At the rMS-RPBEl level, In8Au3Cu [Pm-3m, cubic] (remark: doubtful) shows an enthalpy of mixing ΔH_mix from the Fm-3m end members AuIn2 and CuIn2 of -2.804 meV atom⁻¹.
At the GGA-PBEsol level, TlHHfF6 [P1, triclinic] shows a lowest zone-center optical phonon frequency (negative if imaginary) of 25.98 cm^-1.
According to MACE-MPA-0 (machine-learned potential), Ag3NaK4O4 [I-42m, tetragonal] has an enthalpy of formation of -0.76 eV per atom.
At the r²SCAN level, Bi2ZnCaSr [Cmc2_1, orthorhombic] shows an enthalpy of formation of -0.84 eV per atom.
According to GGA-PBEsol, Sc2Ge [P4/nmm, tetragonal] has a K_0 of 83 GPa.
According to GGA-PBEsol, Ga2AgZr [P4/mmm, tetragonal] has a lowest zone-center optical phonon frequency (negative if imaginary) of 95.21 cm^-1, a basal-plane resistivity due to electron-phonon scattering at 300 K of 18.92 uOhm cm, an e-ph resistivity at 300 K (I ∥ c) of 11.65 uOhm cm, an EPC constant λ of 0.300 and a mean free path l_e of conduction electrons at 300 K of 10.25 nm.
As measured, unstrained ZnSnAs2 (I-42d) has a band gap of 0.7 eV (polycrystal, thermal gap from Arrhenius slope of high-temperature conductivity). At the M08-SO level, chalcopyrite zinc tin diarsenide (-1.6% uniaxial strain along [001]) shows a calculated minimum direct band gap of 1.897 eV.
According to LDA, In2CuAgAu2 [C2, monoclinic] has a mean atomic volume of 17.4 Å³ per atom.
According to PET-OMat-S (machine-learned potential), In2Ga3As3Bi2 [R3m, rhombohedral] has a mean atomic volume of 30.0 Å³ per atom.
According to r²SCAN, Ga6N3PAs2 [P31m, trigonal] has a mean atomic volume of 16.3 Å³ per atom.
At the HSE level, Al3PdFe2 [P-3m1, trigonal] (remark: doubtful: the cells may be in different spin or electronic states, so their differences needn't come from the stated change) shows an enthalpy of mixing ΔH_mix from the Pm-3m end members FeAl and PdAl of 129.3 meV atom⁻¹.
At the r²SCAN level, ordered In0.5Al0.5Sb [P3m1, trigonal] (-0.75% biaxial strain in the (0001) plane) shows a mean atomic volume of 31.9 Å³ per atom.
According to rev-vdW-DF2, Cu2AgSiS4 [I-42m, tetragonal] has an electronic DOS in a window of about ±0.2 eV centered on the Fermi energy of 0.759 states/eV per atom.
At the r²SCAN level, PtZrSe2Te2 [P3m1, trigonal] shows an electronic DOS in a window of about ±0.2 eV centered on the Fermi energy of 0.161 states/eV per atom.
According to PBEsol+SOC, Ni2PtFe3 [P3m1, trigonal] has an electronic DOS in a window of about ±0.2 eV centered on the Fermi energy of 0.994 states/eV per atom, a highest spin moment of any atom of 2.734 μB and a maximum absolute local orbital moment of 0.087 μB.
According to r²SCAN, AuNi2ZnN [P4/mmm, tetragonal] (on the lattice of MgNi2AuN) (remark: without LO-TO splitting) has a highest phonon wavenumber at q = 0 (without LO–TO splitting) of 539 cm^-1.
At the r²SCAN level, wurtzite zinc monosulfide [P6_3mc, hexagonal] (+2.4% uniaxial strain along [11-20], other dimensions held) shows an E(ε) − E(0) of 4.151 meV atom⁻¹ and a σ (uniaxial, tension positive) of 2.969 GPa.
According to HSE, LaRu2Si2N [I4/mmm] (-3% uniaxial strain along [110]) has an electronic DOS in a window of about ±0.2 eV centered on the Fermi energy of 0.165 states/eV per atom, an E(ε) − E(0) of 10.32 meV atom⁻¹ and a σ (uniaxial, tension positive) of -6.970 GPa.
At the HSE level, ScRhTe [F-43m] (+2.25% biaxial strain in the (001) plane) (remark: without LO-TO splitting) shows a highest phonon wavenumber at q = 0 (without LO–TO splitting) of 236 cm^-1.
At the HSE level, GaCuV2 [Pmmm, orthorhombic] shows an enthalpy of formation of -0.12 eV per atom.
At the r²SCAN level, BeKSb [P-6m2, hexagonal] shows an effective mass of electrons of 0.45 m_e.
According to LDA, Ga2Ni2ScCa [P-3m1, trigonal] has a mean atomic volume of 16.8 Å³ per atom.
According to r²SCAN, CuAcSO6 [P312, trigonal] (remark: doubtful) has a m_h* (harmonic average over directions) of 5.841 m_e.
At the PET-OMat-S (machine-learned potential) level, rock-salt barium monotelluride [Fm-3m, cubic] (+3% biaxial strain in the (110) plane) (remark: without LO-TO splitting) shows a highest phonon wavenumber at q = 0 (without LO–TO splitting) of 86 cm^-1.
At the r²SCAN level, InCuNi2 [Pmmm, orthorhombic] shows a ρ_calc of 9.478 g/cm^3, a mean nearest-neighbour distance of 2.528 angstrom, a lattice parameter a of 2.892 angstrom, a lattice constant b of 3.261 angstrom, a cell length c of 5.495 angstrom and a shortest Ni nearest-neighbor distance of 2.478 angstrom.
According to GGA-PBEsol, ordered YTe0.5S0.5 [R3m, rhombohedral] (remark: without LO-TO splitting) has a highest phonon wavenumber at q = 0 (without LO–TO splitting) of 313 cm^-1.
According to r²SCAN, Zn4PdHf [P6/mmm, hexagonal] has a mean atomic volume of 15.2 Å³ per atom.
At the HSE06+BSE level, InSrNaF6 [P312, trigonal] (at 2.5 GPa) shows a lowest direct exciton binding energy of 2.222 eV, an excitation energy of the lowest-lying bright excitonic state of 5.784 eV and a refractive index at λ = 589 nm from the Bethe–Salpeter equation of 1.516.
According to PET-OMAD-S (machine-learned potential), ordered Mg0.5Hg0.5Te [P3m1, trigonal] has a lowest zone-center optical phonon frequency (negative if imaginary) of 20.90 cm^-1, a mean phonon thermal conductivity κ_ph at a temperature of 300 K of 1.210 W/m-K, a κ_lat ⊥ c at 300 K of 1.328 W/m-K, a phonon thermal conductivity along the c-axis at 300 K of 0.972 W/m-K and an isotropic average of the lattice thermal conductivity tensor at 300 K in the absence of isotopic disorder of 1.215 W/m-K.
At the r²SCAN level, Ni3S [Cmcm, orthorhombic] (on the lattice of Pd3S) (remark: without LO-TO splitting) shows a highest phonon wavenumber at q = 0 (without LO–TO splitting) of 328 cm^-1.
At the GGA-PBEsol level, WFePb2O6 [Fm-3m, cubic] shows a mean atomic volume of 12.5 Å³ per atom.
According to HSE, MoTi3Ge2 [P-3m1, trigonal] has a calculated energy gap of 0.00 eV.